{"formula": "Hf₂ZrAg", "sg": "P4/mmm", "xc": "r²SCAN", "volume [Å³ per atom]": 21.1}
{"formula": "Ge₄Sn₂SiC", "sg": "Pm", "xc": "MS-B86bl", "remark": "doubtful: it includes the strain energy of another functional's geometry", "energy of mixing from Ge4Si3C and Ge4Sn3C in the Pm structure [meV/atom]": 82.50}
{"formula": "LaNi₂P₂", "sg": "I4/mmm", "case": "(001)-plane biaxial strain: +2%", "xc": "LDA", "volume [Å³ per atom]": 14.9, "measured": "unstrained LaNi2P2 (I4/mmm): volume 15.47 Å³/atom (diffraction)"}
{"formula": "aluminum thiophosphate", "sg": "I-4", "xc": "LDA", "theoretical band gap [eV]": 2.25}
{"formula": "IrPdO4", "sg": "Cmmm", "case": "+1.5% biaxial strain in the (001) plane", "xc": "GGA-PBEsol", "remark": "doubtful", "lowest optical phonon at the zone centre (negative if imaginary) [cm⁻¹]": -125.4}
{"formula": "K₂SeI₄", "sg": "I4/mmm", "case": "shear strain of +2.25% between the [001] and [110] directions", "xc": "HSE", "theoretical smallest direct gap [eV]": 2.295}
{"formula": "Ba₃SrNb₂O₉", "sg": "P-3m1", "xc": "r2SCAN+D3(BJ)-ATM", "volume [Å³ per atom]": 15.5, "measured": "Ba3SrNb2O9 (P63/mmc): volume 16.33 Å³/atom (diffraction)"}
{"formula": "Ca5Ag", "sg": "P4/mmm", "xc": "r2SCAN+SOC", "density of states within about 0.4 eV of the Fermi level [states/eV per atom]": 0.958}
{"formula": "zirconium diselenide", "sg": "Pbca", "xc": "GGA-PBEsol", "lowest optical phonon at the zone centre (negative if imaginary) [cm⁻¹]": 48.85}
{"formula": "RbMgAgTe₂", "sg": "I-4m2", "case": "uniaxial strain ∥ [001]: -0.5%", "xc": "GGA-PBEsol", "remark": "without LO-TO splitting", "highest zone-center phonon [cm⁻¹]": 254}
{"formula": "ordered Zr₀.₅Ti₀.₅Te₂", "sg": "P2/m", "xc": "LDA", "remark": "without LO-TO splitting", "highest zone-center phonon [cm⁻¹]": 254}
{"formula": "SrIrRhO₆", "sg": "P312", "xc": "r²SCAN", "lowest optical phonon at the zone centre (negative if imaginary) [cm⁻¹]": 78.36}
{"formula": "LaMnSbO6", "sg": "P312", "case": "-2% biaxial strain in the (10-10) plane", "xc": "HSE", "largest spin moment on one atom [μB]": 2.736, "energy relative to the unstrained cell [meV/atom]": 8.207, "mean in-plane stress, positive in tension [GPa]": -5.063}
{"formula": "In2Se5S", "sg": "P1", "xc": "rVV10", "lowest optical phonon at the zone centre (negative if imaginary) [cm⁻¹]": 34.54}
{"formula": "La₂IrTe", "sg": "R-3m", "xc": "HSE", "lowest optical phonon at the zone centre (negative if imaginary) [cm⁻¹]": 75.04}
{"formula": "ZrAs₂O₆F₂", "sg": "P-3m1", "xc": "GAM", "remark": "doubtful: it includes the strain energy of another functional's geometry", "formation energy [eV per atom]": -1.92}
{"formula": "magnesium zirconate", "sg": "R3c", "xc": "r2SCANh", "theoretical smallest direct gap [eV]": 6.287}
{"formula": "IrRh₄Al₅", "sg": "P4/m", "xc": "r²SCAN", "phonon-limited resistivity at 300 K [μΩ cm]": 5.4}
{"formula": "SiTeS", "sg": "Ima2", "xc": "r2SCAN+D4", "formation energy [eV per atom]": -0.40}
{"formula": "Ge2Sb2Se5", "sg": "R3m", "xc": "rev-vdW-DF2", "shear modulus (Hill average) [GPa]": 14.03, "Young's modulus (Hill average) [GPa]": 37.14, "elastic constant C11 [GPa]": 71.23, "elastic constant C12 [GPa]": 29.54, "elastic constant C13 [GPa]": 20.96, "elastic constant C33 [GPa]": 43.55}
{"formula": "Na₂CaSnBr₆", "sg": "R3", "xc": "r²SCAN", "formation energy [eV per atom]": -1.76}
{"formula": "HfZr3O", "sg": "Pm-3m", "xc": "GGA-PBEsol", "formation energy [eV per atom]": -1.18}
{"formula": "BaLaCuS₄", "sg": "I4mm", "xc": "GGA-PBEsol", "volume [Å³ per atom]": 21.5}
{"formula": "ZrAuCl₆", "sg": "P-1", "case": "(010)-plane biaxial strain: -1%", "xc": "r2SCAN+D3(BJ)", "density of states within about 0.2 eV of the Fermi level [states/eV per atom]": 0.566, "energy relative to the unstrained cell [meV/atom]": 1.160, "mean in-plane stress, positive in tension [GPa]": -0.744}
{"formula": "ordered In₀.₈Ga₀.₂P₀.₆Sb₀.₄", "sg": "R3m", "xc": "HSE", "formation energy [eV per atom]": -0.21}
{"formula": "Zr₄C₃N", "sg": "Pm-3m", "case": "cell parameters taken from Ti₄C₃N", "xc": "r²SCAN", "density of states within about 0.2 eV of the Fermi level [states/eV per atom]": 0.172}
{"formula": "HfIrRhNi", "sg": "Pmmm", "xc": "mBEEF", "density of states within about 0.2 eV of the Fermi level [states/eV per atom]": 0.763, "mean Fermi velocity [10⁵ m/s]": 3.833}
{"formula": "CaCoOS", "sg": "Cmc2₁", "xc": "r2SCAN+rVV10", "formation energy [eV per atom]": -1.92}
{"formula": "YScO4", "sg": "Cm", "case": "at 6 GPa", "xc": "mBEEF", "volume [Å³ per atom]": 11.5}
{"formula": "wurtzite indium nitride", "xc": "vdW-DF3-opt1", "volume [Å³ per atom]": 15.6, "measured": "volume 15.39 Å³/atom (diffraction)"}
{"formula": "LaSc₃S₄", "sg": "Pm-3m", "case": "(001)-plane biaxial strain: +1.5%", "xc": "WC", "volume [Å³ per atom]": 20.0}
{"formula": "barium disilicide", "sg": "P4₃32", "case": "uniaxial strain ∥ [001]: +1.5%", "xc": "r²SCAN", "lowest optical phonon at the zone centre (negative if imaginary) [cm⁻¹]": 57.41}